## Cs2PdBr4 (P4/mmm)
r2SCAN+rVV10 with independent particles and HSE06's gap, where absorption reaches 1 per μm results
photon energy at which absorption reaches 1 per μm: 3.56 eV

## ZnGa2S4 (P-42m)
r²SCAN results
mean lattice thermal conductivity with one isotope of each element at 300 K by the Boltzmann equation in r2SCAN: 16.60 W/(m K)
share of the heat-carrying phonons' scattering that is by four-phonon collisions at 300 K by the Boltzmann equation in r2SCAN: 7 %

## F6Ge2TeTi (P1), ISPIN = 1
r2SCAN+D4 results
formation energy: -2.41 eV/atom

## potassium lithium beryllium fluoride K2Li2Be3F10 (Fdd2)
r2SCAN+rVV10 results
computed band gap: 8.22 eV

## strontium hydride fluoride (SrHF) (F-43m)
r2SCAN+rVV10 results
density: 3.69 g/cm³
energy above competing phases: 25 meV/atom
cohesive energy: 4.18 eV/atom

## CsCl-type PdZr
r²SCAN results
energy above competing phases: 104 meV/atom
states at Fermi level: 1.09 per eV per atom

## magnesium aluminum selenide MgAl2Se4 (Fd-3m)
r2SCAN+rVV10 results
density: 4.24 g/cm³
energy above competing phases: 33 meV/atom
cohesive energy: 3.99 eV/atom

## Sr2RhPtH6 (Fm-3m)
PBEsol results
logarithmic mean energy of the phonons that couple: 26.2 meV
product of λ and the phonons' mean square energy: 2049 meV²

## CaSiBr (P-3m1)
PBE results
density: 2.87 g/cm³
energy above competing phases: 60 meV/atom
cohesive energy: 3.78 eV/atom
states at Fermi level: 0.24 per eV per atom

## Sr4NiPdCu2 (Pmma)
r²SCAN results
net magnetic moment: 0.00 μB/atom

## potassium copper sulfide KCuS (Pnma)
PBEsol, harmonic results
lowest optical phonon at Γ (negative if imaginary) by PBEsol: 28 cm⁻¹
highest phonon at Γ without the LO shift by PBEsol: 438 cm⁻¹
lowest phonon among the waves that double the cell (negative if imaginary) by PBEsol: 15 cm⁻¹
most imaginary phonon (negative, or 0 if there is none) by PBEsol: 0 cm⁻¹
top of the phonon spectrum by PBEsol: 440 cm⁻¹
mean phonon frequency by PBEsol: 159 cm⁻¹

## potassium lead oxide K2Pb2O3 (I2_13)
an optimally tuned hybrid (PBE-based, with a spin-orbit correction) results
computed excess of the least direct gap over the band gap, by the optimally tuned hybrid: 0.02 eV

## Li2Pd (P-3m1)
r²SCAN results
resistivity at 300 K of a square wire 8 nm wide in r2SCAN: 7.8 μΩ cm

## barium nickel silicide BaNi2Si (Pmmn)
PBEsol results
logarithmic mean energy of the phonons that couple: 14.0 meV
product of λ and the phonons' mean square energy: 103 meV²

## α-germanium(II) telluride (R3m)
r2SCAN+rVV10 results
mean electron effective mass: 0.17 m_e

## cesium silver niobium telluride Cs2AgNbTe4 (Fddd)
HSE06 results
computed least direct gap: 2.08 eV
computed band gap with spin-orbit coupling: 1.81 eV

## Li3PtSi (R3m)
r²SCAN results
volume: 13.8 Å³/atom

## CdCl2O2Sr2 (C2/m)
r²SCAN results
static dielectric constant: 12.0

## sodium barium lutetium fluoride NaBaLuF6 (P312)
r²SCAN results
density: 4.62 g/cm³
cohesive energy: 5.37 eV/atom

## magnesium cadmium selenide MgCd3Se4 (P-43m)
r2SCAN with spin-orbit coupling results
inversion energy by r2SCAN (negative if inverted): 1.43 eV

## molybdenum sulfoselenide (MoSeS) (P-6m2)
DD-r2SCANH with spin-orbit coupling results
computed band gap: 1.02 eV
measured: MoSeS (Janus 1H monolayer, P3m1): optical gap 1.75 eV (monolayer, 77 K, photoluminescence)

## LiHg3 (P63/mmc)
PBEsol results
coherence length without defects: 554 nm
product of λ and the phonons' mean square energy: 65 meV²
spread of the superconducting gap over the Fermi surface: 32 %
London penetration depth without defects: 37 nm
logarithmic mean energy of the phonons that couple: 5.5 meV

## ClCsF6Sb2 (Imm2)
r2SCAN+rVV10 results
volume: 19.2 Å³/atom

## plutonium hexaboride (PuB6) (Pm-3m)
r²SCAN results
density: 7.37 g/cm³
energy above competing phases: -57 meV/atom
cohesive energy: 6.28 eV/atom
states at Fermi level: 0.36 per eV per atom
measured: density 7.249 g/cm³ (cubic)